Computed values

LDA gives Ta4W2TiAl (space group P4/mmm) (1 + 1 superlattice) (remark: doubtful: it includes the strain energy of another functional's geometry) an E_form of -0.05 eV atom⁻¹.
PBEsol predicts that NNb (space group P-62m, no. 189) has an E_form of -1.37 eV atom⁻¹. Experiment gives NNb (hexagonal) a formation enthalpy of -55.9 kcal/mol (298 K).
rev-vdW-DF2 predicts that CdGeSSeSn2Te2 (space group Pm, no. 6) (2/2 superlattice) has an E_form of -0.33 eV atom⁻¹.
r2SCAN predicts that T-YTaO4 (space group I41/a) has an E_form of -3.59 eV atom⁻¹. Measurements on YTaO4 (M' monoclinic, P2/c) find a formation enthalpy of -2067 kJ/mol, or -3.571 eV/atom (powder, 298 K, oxide melt solution calorimetry with literature oxide enthalpies).
r2SCAN-L predicts that BCVW (space group Pmn21, no. 31) (1/1 superlattice) (remark: doubtful: it includes the strain energy of another functional's geometry) has an E_form of -0.06 eV atom⁻¹.
GAM gives C2CrHf (space group I41/amd, no. 141) (remark: doubtful: it includes the strain energy of another functional's geometry) an E_form of 0.34 eV atom⁻¹.
HSE06 gives Cu2MoTi3 (space group P4/mmm, no. 123) (remark: doubtful: it includes the strain energy of another functional's geometry) an E_form of -0.02 eV atom⁻¹.
r2SCAN predicts that Sc3BiSeS (space group Pmmn) (2 + 2 superlattice) has an E_form of -1.51 eV atom⁻¹.